Crystal  Symmetry  lab value  Method  Bulk modulus [GPa]
bromargyrite (AgBr)  -  bulk modulus 43.81 GPa (195 K)  GGA-PBEsol  53
rock-salt FRb  #225  bulk modulus 26.68 GPa (rocksalt, 298 K, isothermal, from compiled elastic constants)  GGA-PBEsol  30
α-MoB2  P6/mmm  bulk modulus 317 GPa (powder, synchrotron XRD in a diamond anvil cell to 32.1 GPa)  GGA-PBEsol  320
ClO3Rb  #160  -  r²SCAN  22